Computed values

compound; space group; case; method; remark; workfunction [eV]; measured
face-centered cubic Sn; -; (110) facet, film thickness 5.1 Å; DFT (LDA); -; 4.29; Sn (I41/amd): work function = 4.42 eV
MnCoB4; Pmm2; (110) facet, film thickness 4.7 Å; DFT-r2SCAN; -; 5.12; -
FeB-type HfSi; -; (010) facet, film thickness 7.5 Å; DFT-PBE; -; 3.71; -
C; R-3m; sheet, 1 layer; LAK; -; 4.21; C (graphene, P63/mmc): work function = 4.6 eV (monolayer)
Ni2In3; P-3m1; (10-10) facet, film thickness 11.3 Å; DFT-r2SCAN; -; 4.47; -
Ag; -; (111) facet, film thickness 9.4 Å; DFT-PBEsol; -; 4.67; work function = 4.46 eV ((111) face)
ScSn3; P6_3/mmc; (0001) facet, film thickness 11.3 Å; DFT (LDA); -; 4.23; -
Ag2SnTe3; Imm2; (100) facet, film thickness 9.1 Å; DFT (LDA); doubtful; 5.22; -
Pb; -; thin (0001)-oriented layer, ~15 Å thick, outermost Pb replaced by Ge; DFT-r2SCAN; -; 4.48; -
NiCuAl3; P3m1; (11-20) facet, film thickness 6.1 Å; DFT-PBE; -; 4.57; -
MnP-type PdGe; Pnma; (100) facet, film thickness 11.4 Å; DFT-r2SCAN; -; 4.73; -
LaAu2; -; thin (110)-oriented layer, ~8 Å thick, outermost Au replaced by Pd; DFT-r2SCAN; -; 3.35; -
hcp Hf; -; (10-10) facet, film thickness 5.5 Å; revPBE; -; 3.87; Hf (hcp, P63/mmc): work function = 3.9 eV (photoemission)
NbW; Cmmm; (010) facet, film thickness 9.0 Å; DFT-PBE; -; 4.60; -
NiCu3; Pmmm; (110) facet, film thickness 4.2 Å; DFT-PBE; -; 4.91; -
RuFe; -; thin (110)-oriented layer, thickness ≈ 8 Å; DFT (LDA); -; 4.83; -
TaN; P-62m; (10-10) facet, film thickness 16.4 Å; DFT-PBEsol; -; 4.44; TaN (phase not stated): work function = 4.3 eV (film, approximate, gate metal)
3R-CaSi2; -; (11-20) facet, film thickness 3.8 Å; vdW-DF; doubtful; 2.91; -
orthorhombic PtSi; -; (010) facet, film thickness 5.5 Å; DFT-PBE; -; 4.81; PtSi (Pnma): work function = 5.4 eV (approximate mid-value of reported values)
W; -; thin (001)-oriented layer, ~8 Å thick, outermost W replaced by Ag; RPBE; -; 4.18; -
hcp Re; P6_3/mmc; (11-20) facet, film thickness 9.7 Å; DFT-PBE; -; 4.39; work function = 5.08 eV (single crystal, (11-20) face, clean surface, field emission)
RuCuAl2; P4/mmm; (110) facet, film thickness 8.6 Å; DFT (LDA); -; 4.88; -
Na3Bi; -; thin (110)-oriented layer, ~13 Å thick, outermost Na replaced by Ag; r²SCAN+D4; -; 3.75; -
Al2Cu; -; thin (110)-oriented layer, ~12 Å thick, outermost Al replaced by Pt; DFT-PBEsol; -; 4.89; -